Within r²SCAN, rhombohedral In₃Ga₂As₄Sb (No. 160) (at 4.5 GPa) (remark: without LO-TO splitting) is found to have a top zone-centre optical mode of 270 cm^-1. Ni₃In₂Se₂ shandite (at 4 GPa) was studied in GGA-PBEsol (remark: without LO-TO splitting), where its top zone-centre optical mode equals 352 cm^-1. Within r²SCAN, orthorhombic ScY₂N₃ (No. 71) (remark: without LO-TO splitting) is found to have a top zone-centre optical mode of 537 cm^-1. Within GGA-PBEsol, tetragonal Zr₂Pt₂GaSb (No. 122) (+0.8% uniaxial strain along [110]) (remark: without LO-TO splitting) is found to have a top zone-centre optical mode of 234 cm^-1. tetragonal CsRbAg₂S₂ (No. 99) was studied in HSE (remark: without LO-TO splitting), where its top zone-centre optical mode equals 211 cm^-1. Within GGA-PBEsol, tetragonal Cs₂SbOF₅ (No. 107) (on the lattice of Cs2BiOF5) (remark: without LO-TO splitting) is found to have a top zone-centre optical mode of 769 cm^-1. rhombohedral CdHfN₂ (No. 166) (+1.6% biaxial strain in the (0001) plane) was studied in GGA-PBEsol (remark: without LO-TO splitting), where its top zone-centre optical mode equals 579 cm^-1. rhombohedral NaAg₂InCl₆ (No. 146) (-1.5% biaxial strain in the (0001) plane) was studied in r²SCAN (remark: without LO-TO splitting), where its top zone-centre optical mode equals 275 cm^-1. Sr4As (Pm-3m) was studied in SevenNet-0 (machine-learned potential) (remark: without LO-TO splitting), where its top zone-centre optical mode equals 134 cm^-1. tetragonal SnSi₄C₅ (No. 119) was studied in PET-OMAD-S (machine-learned potential) (remark: without LO-TO splitting), where its top zone-centre optical mode equals 856 cm^-1. Within r²SCAN, rhombohedral Li₄CuBr₅ (No. 160) (remark: without LO-TO splitting) is found to have a top zone-centre optical mode of 372 cm^-1. Au2ZnSnTe4 (I-4) (on the lattice of Au2ZnGeTe4) was studied in r²SCAN (remark: without LO-TO splitting), where its top zone-centre optical mode equals 191 cm^-1. Within HSE, Rb4TeSeS4 (Cm) (remark: without LO-TO splitting) is found to have a top zone-centre optical mode of 387 cm^-1. LaAgOSe (P4/nmm) (+2% uniaxial strain along [001]) was studied in GGA-PBEsol (remark: without LO-TO splitting), where its top zone-centre optical mode equals 430 cm^-1. Within GGA-PBEsol, tetragonal Al₅P₄Sb (No. 82) (-1.5% biaxial strain in the (001) plane) (remark: without LO-TO splitting) is found to have a top zone-centre optical mode of 434 cm^-1. Within r²SCAN+D3(BJ)-ATM, rhombohedral SrCO₃ (No. 160) (-1% uniaxial strain along [1-100]) (remark: without LO-TO splitting) is found to have a top zone-centre optical mode of 1447 cm^-1. When unstrained SrCO3 (Pnma) is measured, the highest zone-centre phonon is 1546 cm⁻¹ (298 K, Raman spectroscopy).